{"compound": "PdAu2Sn4", "space_group": "R-3m", "system": "+3% uniaxial strain along [0001], other dimensions held", "method": "HISS+SOC", "calculated band gap [eV]": 0.00}
{"compound": "KC", "space_group": "#189", "method": "HSE06 hybrid DFT", "calculated band gap [eV]": 4.91}
{"compound": "Al2Ca3As4", "space_group": "#15", "system": "-1.2% (010) biaxial strain", "method": "r2SCAN meta-GGA", "calculated band gap [eV]": 1.39}
{"compound": "Cd3HgSe2Te2", "space_group": "#35", "method": "DFT-LDA", "remark": "doubtful: the gap is so narrow that the bands may be crossed or inverted", "calculated band gap [eV]": 0.02}
{"compound": "ZrHfSSe2Te", "space_group": "#1", "method": "DFT-LDA", "calculated band gap [eV]": 0.00}
{"compound": "Cd6S3Se2Te", "space_group": "R3m", "method": "PBE0-1/3", "calculated band gap [eV]": 1.89}
{"compound": "Zn5S4Te", "space_group": "#160", "system": "at p = 4.5 GPa", "method": "r2SCAN+SOC", "calculated band gap [eV]": 0.53}
{"compound": "MgLiP", "space_group": "#216", "system": "lattice fixed to that of LiMgAs", "experiment": "unstrained MgLiP (cubic MgAgAs type (C1b, half-Heusler), F-43m): band gap 2.3 eV (powder, 300 K, UV-Vis diffuse reflectance)", "method": "DFT-LDA", "calculated band gap [eV]": 1.47}
{"compound": "ScKTe2", "space_group": "P-3m1", "method": "GW (G₀W₀@r2SCAN)", "calculated band gap [eV]": 2.22}
{"compound": "tantalum monoboride (TaB)", "space_group": "#63", "experiment": "band gap 0 eV (a metal, no gap)", "method": "MS-B86bl", "calculated band gap [eV]": 0.00}
{"compound": "OsRbCsO2F4", "space_group": "#8", "method": "HSE06 hybrid DFT", "calculated band gap [eV]": 3.18}
{"compound": "InSbSe4", "space_group": "#12", "method": "HSE06 hybrid DFT", "calculated band gap [eV]": 0.00}
{"compound": "Mo2TiNb", "space_group": "#44", "method": "HSE12s", "calculated band gap [eV]": 0.00}
{"compound": "La2SeSO6Cl2", "space_group": "#6", "method": "HSE06 hybrid DFT", "calculated band gap [eV]": 5.59}
{"compound": "AuSiAs", "space_group": "R3m", "method": "PBEsol+D3", "calculated band gap [eV]": 0.33}
{"compound": "AlB2P2As", "space_group": "#119", "system": "+1.5% (100) biaxial strain", "method": "HSE06 hybrid DFT", "calculated band gap [eV]": 1.25}
{"compound": "iron disilicide (FeSi2)", "space_group": "#136", "experiment": "FeSi2 (β, Cmce): band gap 0.87 eV (pseudo-direct, approximate)", "method": "HSE06 hybrid DFT", "calculated band gap [eV]": 1.05}
{"compound": "L10 CuAu", "space_group": "#123", "method": "GGA-PBEsol", "calculated band gap [eV]": 0.00}
{"compound": "ZrRhPdAl", "space_group": "F-43m", "method": "HSE03", "calculated band gap [eV]": 0.00}
{"compound": "D022 niobium trialuminide", "system": "-1% axial strain in the [100] direction", "experiment": "unstrained NbAl3 (phase not stated): band gap 0 eV (metallic, no gap)", "method": "HSE06 hybrid DFT", "calculated band gap [eV]": 0.00}
{"compound": "In6PAs4Sb", "space_group": "#156", "method": "LAK", "calculated band gap [eV]": 0.00}
{"compound": "Rb2SrSn2Se4", "space_group": "C2/m", "method": "HSE06 hybrid DFT", "calculated band gap [eV]": 1.18}
{"compound": "Al3Sc2GaN6", "space_group": "#156", "method": "HSE06 hybrid DFT", "calculated band gap [eV]": 1.71}
{"compound": "GaCuPtIr", "space_group": "#216", "method": "HSEsol+SOC", "calculated band gap [eV]": 0.00}
{"compound": "Fe4SrBaP2As2", "space_group": "#38", "method": "HSE06 hybrid DFT", "calculated band gap [eV]": 0.00}
{"compound": "WPd2In", "space_group": "P4/mmm", "method": "DFT-LDA", "calculated band gap [eV]": 0.00}
{"compound": "Ba2SSe", "space_group": "#166", "system": "-2.4% axial strain in the [0001] direction", "method": "N12-SX", "calculated band gap [eV]": 3.02}
{"compound": "AlInP2", "space_group": "#115", "system": "+0.5% (110) biaxial strain", "experiment": "In0.5Al0.5P (zincblende random alloy, F-43m): smallest direct gap 2.6 eV (film, low-temperature optical absorption)", "method": "DFT-LDA", "calculated band gap [eV]": 1.38}
{"compound": "Ga3InNP2As", "space_group": "#25", "method": "CAM-B3LYP", "calculated band gap [eV]": 3.21}
{"compound": "Ga6NP4As", "space_group": "P3m1", "method": "rev-vdW-DF2", "calculated band gap [eV]": 0.00}
{"compound": "CsRbLiRhBr6", "space_group": "P3m1", "system": "-1.5% biaxial strain in the (11-20) plane", "method": "HSE06 hybrid DFT", "calculated band gap [eV]": 2.78}
{"compound": "rhombohedral barium bismuthate", "space_group": "#148", "system": "-0.8% axial strain in the [0001] direction", "method": "HSE06 hybrid DFT", "calculated band gap [eV]": 1.02}